Pd (space group Fm-3m); WC; volume 14.6 Å³/atom [measured: volume 14.75 Å³/atom (diffraction)]
AlGa2P3 (space group P3m1, no. 156); GGA-PBE; lowest optical phonon at the zone centre (negative if imaginary) 72.10 cm⁻¹; mean electronic relative permittivity 9.758